Computed values

PtFe in P4/mmm
functional: r2SCAN+rVV10
magnetic moment: 1.61 μB per atom
lab value: Fe0.5Pt0.5 (alloy, Fm-3m): saturation moment per atom 1.48 μB (4.2 K, magnetization)

rutile CrO2 in P42/mnm, +0.5% uniaxial strain along [001]
functional: DFT-LDA
magnetic moment: 0.67 μB per atom
lab value: unstrained CrO2 (P42/mnm): saturation moment per atom 0.677 μB (extrapolated to 0 K)

Co2Ni2SiGe in P3m1
functional: GGA-PBE
magnetic moment: 0.03 μB per atom

WC-type VC, -2% biaxial strain parallel to (0001)
functional: GGA-PBEsol
magnetic moment: 0.22 μB per atom